Computed values

crystal & space group & case & functional & remark & result & experiment \\
\hline
nickel diselenide & P6$_{3}$/mmc & - & LDA & doubtful: it includes the strain energy of another functional's geometry & energy relative to the pyrite phase 188.9 meV atom⁻¹ & - \\
TiAg$_{2}$Al & P4/mmm & - & HSE12 & - & theoretical band gap 0.0 eV & - \\
V$_{2}$SnO$_{6}$ & P-31m & spins alternating (11-20) planes & LDA & doubtful: it includes the strain energy of another functional's geometry & total energy referenced to the ferromagnetically initialised calculation -35.30 meV per V atom & - \\
TiCo$_{2}$Al & P4/mmm & - & LDA & - & electronic density of states near the Fermi level (within about 0.2 eV) 0.722 states/eV per atom; Fermi-surface average of v$_{F}$ 2.787 10⁵ m/s & - \\
Sc$_{4}$SbS$_{2}$ & Cmcm & - & HSE & - & enthalpy of formation -1.6 eV per atom & - \\
MnFe$_{3}$Pb$_{4}$ & R3 & - & GGA-PBEsol & - & V/N 19 A^3/atom & - \\
Nb2V3Mo & R-3m & -1% biaxial strain in the (0001) plane & HSE & - & theoretical band gap 0.0 eV & - \\
Sc$_{3}$RhNi$_{2}$Ge$_{3}$ & Amm2 & - & SevenNet-l3i5 (machine-learned potential) & - & lowest Γ-point phonon frequency excluding acoustic modes (imaginary reported as negative) 75.73 cm^-1 & - \\
Lu$_{3}$AlO & Pm-3m & - & MACE-MPA-0 (machine-learned potential) & - & arithmetic mean of the Voigt and Reuss shear moduli 50.98 GPa; E$_{VRH}$ 126.9 GPa; C$_{11}$ 136.4 GPa; C$_{12}$ 56.09 GPa; C$_{44}$ 59.79 GPa; Poisson's ratio from the Hill-averaged bulk and shear moduli 0.245 & - \\
C$_{18}$H$_{18}$Cl$_{2}$N$_{2}$O$_{2}$ & P-1 & -1% biaxial strain in the (010) plane & rVV10 & - & E$_{strained}$ − E$_{unstrained}$ 0.122 meV atom⁻¹; average in-plane stress (tensile positive) -0.201 GPa & - \\
BaRuO4 & I41/a & - & r²SCAN & not the ground state & total magnetic moment per atom 0.3 μB per atom & - \\
ordered In$_{0.5}$Ga$_{0.5}$Te & P3m1 & - & MACE-MPA-0+D3(BJ) (machine-learned potential) & - & bulk elastic modulus 23 GPa & - \\
Tl$_{2}$Bi$_{2}$Se$_{5}$ & P-3m1 & - & r²SCAN & - & electronic density of states near the Fermi level (within about 0.2 eV) 0.279 states/eV per atom & - \\
Nb$_{4}$CoPtAl$_{6}$ & P-3m1 & -2.4% biaxial strain in the (0001) plane & MN15-L & - & theoretical band gap 0.0 eV & - \\
molybdenum trisulfide & Imma & - & TASK & - & optical reflectivity at a wavelength of 589 nm 39.99 %; 589 nm refractive index 1.810; k at 589 nm 2.042; 193 nm refractive index 1.707; k at 193 nm 1.407 & - \\
Ba$_{3}$RhC$_{3}$N$_{3}$ & P6$_{3}$/m & +1.6% uniaxial strain along [11-20] & GLLB-SC & - & theoretical band gap 1.4 eV & - \\
VMo2PtTe8 & P2/m & - & r²SCAN+rVV10 & - & total magnetic moment per atom 0.2 μB per atom & - \\
AgBi$_{2}$F$_{8}$ & C2/m & - & optB88-vdW & - & electronic density of states near the Fermi level (within about 0.4 eV) 0.333 states/eV per atom & - \\
Ga2In2As3Sb & P3m1 & - & PET-OMat-S (machine-learned potential) & - & arithmetic mean of the Voigt and Reuss shear moduli 26.94 GPa; E$_{VRH}$ 68.18 GPa; C$_{11}$ 85.97 GPa; C$_{12}$ 34.66 GPa; C$_{13}$ 22.41 GPa; C$_{33}$ 105.6 GPa & - \\
WRhNi$_{2}$ & P4/mmm & - & RPA@PBEsol & doubtful: it includes the strain energy of another functional's geometry & enthalpy of formation 0.0 eV per atom & - \\
Hf$_{2}$N$_{2}$Se & Immm & - & SevenNet-0+D3(BJ) (machine-learned potential) & - & bulk elastic modulus 130 GPa & - \\
SnGa$_{4}$Te$_{7}$ & Pc & - & GGA-PBEsol & - & V/N 33 A^3/atom & - \\
La$_{2}$Ni$_{4}$InSi$_{3}$ & P-4m2 & -3% uniaxial strain along [100] & BEEF-vdW & - & electronic density of states near the Fermi level (within about 0.2 eV) 0.715 states/eV per atom; E$_{strained}$ − E$_{unstrained}$ 5.475 meV atom⁻¹; σ (uniaxial, tension positive) -3.135 GPa & - \\
Sc$_{2}$Au$_{2}$Cd$_{3}$ & R-3m & -3.6% biaxial strain in the (0001) plane, other dimensions held & AM05 & - & electronic density of states near the Fermi level (within about 0.2 eV) 0.429 states/eV per atom & - \\
MnB2 & P6/mmm & +2.4% uniaxial strain along [0001] & HSE & - & electronic density of states near the Fermi level (within about 0.4 eV) 0.065 states/eV per atom; largest on-site spin moment 3.330 μB & unstrained MnB2 (P6/mmm): ordered moment 2.6 μB (for Mn, 77 K) \\
phenanthrene (C$_{14}$H$_{10}$) & - & at 6 GPa & MVS & - & theoretical min. direct gap 2.699 eV & - \\
CuInSn & F-43m & - & HSE & - & electronic density of states near the Fermi level (within about 0.2 eV) 0.307 states/eV per atom; Fermi-surface average of v$_{F}$ 13.69 10⁵ m/s & - \\
Co$_{2}$Al$_{5}$ & P6$_{3}$/mmc & +1.6% biaxial strain in the (11-20) plane & GGA-PBEsol & - & V/N 14 A^3/atom & unstrained Co2Al5 (P63/mmc): volume 13.67 Å³/atom (diffraction) \\
NaBaLaBr6 & P3 & -1% biaxial strain in the (0001) plane & HSE & - & V/N 31 A^3/atom & - \\
Ta7Co & I4/mmm & - & PET-OMat-S (machine-learned potential) & - & enthalpy of formation 0.0 eV per atom & - \\
CaLiBi & P6$_{3}$/mmc & - & r²SCAN & - & theoretical min. direct gap 1.148 eV & - \\
BaPtNiAl$_{5}$ & Imm2 & - & GGA-PBEsol & - & electronic density of states near the Fermi level (within about 0.2 eV) 0.325 states/eV per atom & - \\